According to PBE, SnSiO4 (P2) (-1.5% uniaxial strain along [010]) has a mean electron mass of 0.47 m_e.
At the PBEsol level, rhombohedral Pb$_3$Ge$_3$WO$_{12}$ (R3) ((0001) in-plane biaxial strain of +1%) shows an energy relative to the unstrained cell of 0.363 meV/atom and a mean in-plane stress, positive in tension of 0.479 GPa.
At the SevenNet-0 (machine-learned potential) level, monoclinic Sc$_2$YN$_3$ (C2/m) shows a volume of 13 Å³/atom.
According to PBE+D3, a sheet of InGaTe2 (remark: doubtful) has an ionization energy of 5.4 eV.
At the r2SCAN level, rhombohedral Ag$_3$AsSe$_3$ (R3c) shows a hole mass (harmonic mean over directions) of 0.468 m_e.
At the SevenNet-l3i5 (machine-learned potential) level, beta-TaNO (P2$_1$/c) (+1% uniaxial strain parallel to [100]) shows a volume of 11 Å³/atom. Measurements on unstrained TaNO (P21/c) find a volume of 10.76 Å³/atom (diffraction).
According to PBEsol, a 2D slab of ScBiTa$_2$O$_4$S$_4$ (remark: doubtful) has an electron affinity of 3.6 eV.
At the RPBE level, trigonal HfTiVN$_3$ (P3m1) shows a density of states within about 0.2 eV of the Fermi level of 0.525 states/eV per atom.
At the r2SCAN+D4 level, trigonal InGa$_3$Se$_2$S$_2$ (P3m1) (-3% uniaxial strain parallel to [1-100]) shows a volume of 24 Å³/atom.
According to PBE+D3(BJ), rhombohedral AgBiBr$_4$ (R-3m) has an energy of formation of -0.5 eV/atom.
According to PET-OMAD-S (machine-learned potential), monoclinic WTi$_2$Se$_6$ (C2/m) (remark: doubtful: it includes the strain energy of another functional's geometry) has an energy of formation of -0.9 eV/atom.
At the LDA level, InGaAl2N4 (I-4) shows a static permittivity of 10.
According to r2SCAN, Zr5CN4 (C2/m) (+3% biaxial strain in the (100) plane) has a density of states within about 0.2 eV of the Fermi level of 0.285 states/eV per atom, an energy relative to the unstrained cell of 33.29 meV/atom and a mean in-plane stress, positive in tension of 14.10 GPa.
At the PBE level, monoclinic ordered Ga$_{0.5}$Al$_{0.5}$P (P2/m) (remark: doubtful: it includes the strain energy of another functional's geometry) shows an energy of formation of -0.3 eV/atom.
At the PBEsol level, NaNbO3 (Pm-3m) shows a shear modulus (Hill average) of 108.4 GPa, a Young's modulus (Hill average) of 274.3 GPa, an elastic constant C11 of 436.0 GPa, an elastic constant C12 of 73.37 GPa and an elastic constant C44 of 75.84 GPa.
According to WC, monoclinic Au$_2$Ni$_3$In$_2$ (Cm) (remark: doubtful: it includes the strain energy of another functional's geometry) has an energy of formation of 0.0 eV/atom.
At the LDA level, trigonal Sn$_4$C$_3$Ge (P3m1) shows a density of states within about 0.2 eV of the Fermi level of 0.233 states/eV per atom.
According to SevenNet-0 (machine-learned potential), orthorhombic BaCaHf$_2$O$_6$ (Pmm2) has a shear modulus (Hill average) of 75.15 GPa, a Young's modulus (Hill average) of 192.4 GPa, a Poisson's ratio (Hill average) of 0.280, a longitudinal speed of sound in a polycrystal of 5.830 km/s, a transverse speed of sound in a polycrystal of 3.222 km/s and an elastic Debye temperature of 438.7 K.
At the GFN1-xTB (tight binding) level, cubic titania (Fd-3m) ((110) in-plane biaxial strain of -1.5%) shows a mean electron mass of 1.72 m_e. Measurements on unstrained TiO2 (anatase, I41/amd) find an electron mass of 1 m_e (approximate).
According to LDA, rhombohedral CoNi$_3$Si$_4$ (R3) has a density of states at the Fermi level of 0.247 states/eV per atom.
According to SevenNet-l3i5 (machine-learned potential), cubic Ca$_3$Ga (Fm-3m) has an energy of formation of -0.1 eV/atom.
According to PBEsol, tetragonal Hf$_2$TiCN$_2$ (I4mm) has an energy of formation of -1.6 eV/atom.
According to SCAN, Pb4HfO6 (R-3c) has a hole mass (harmonic mean over directions) of 0.816 m_e.
At the LDA level, WTeO3Se3 (Cmm2) (at 2 GPa) shows a density of states within about 0.2 eV of the Fermi level of 0.636 states/eV per atom.